Calculated properties

Calculations on ScNi5 [F-43m] (+0.8% biaxial strain in the (111) plane) with r2SCAN (remark: without LO-TO splitting) yield a highest phonon wavenumber at q = 0 (without LO–TO splitting) of 395 cm-1.
Calculations on Cu1 O2 Sn1 [P63/mmc] with PET-OMat-S (machine-learned potential) (remark: without LO-TO splitting) yield a highest phonon wavenumber at q = 0 (without LO–TO splitting) of 471 cm-1.
Calculations on Bi2 Ce1 Li3 [P-3m1] (+0.75% equibiaxial strain in (10-10)) with HISS yield an atomic volume of 24.4 Å^3/atom. Measurements on unstrained Bi2 Ce1 Li3 (P-3m1) find a volume of 23.63 Å³/atom (200 K, diffraction).
With DD-r2SCANH, we obtain for MoWSe6 [P4/n] a calculated energy band gap of 1.35 eV.
Calculations on Ni5Al3 [Cmmm] with OFR2 yield a mean density of states in a window of roughly ±0.2 eV centred on E_F of 0.482 states/eV per atom.
Calculations on MgPd2Ga [P4/mmm] with HSE12s yield a mean density of states in a window of roughly ±0.2 eV centred on E_F of 0.308 states/eV per atom.
With AM05, we obtain for H1 K1 S1 [P21/m] an atomic volume of 23.7 Å^3/atom.
With GFN1-xTB (tight binding), we obtain for GeSiC2 [P-4m2] (+1.2% biaxial strain in the (001) plane) a calculated minimum direct energy gap of 3.065 eV.
Calculations on In2 Te5 [I4/m] ((001) biaxial strain, ε_∥ = -4.5%, ε_⊥ = 0) with PBEsol (remark: doubtful) yield an orientationally averaged electronic relative permittivity ε_r,∞ of 22.01 and a static refractive index n(0) averaged over directions of 4.691.
Calculations on C3 Si6 Sn1 [Cm] with r2SCAN yield an average distance from Sn to its 4 nearest neighbors of 2.311 Å and an average distance from C to its 4 nearest neighbors of 1.966 Å.
With HSEsol, we obtain for Ag2ZnSnS4 [I-42m] a calculated minimum direct energy gap of 1.250 eV.
Calculations on Mg2 Pt1 Zn1 [P4/mmm] with PET-MAD-S 1.6 (machine-learned potential) yield an atomic volume of 16.1 Å^3/atom.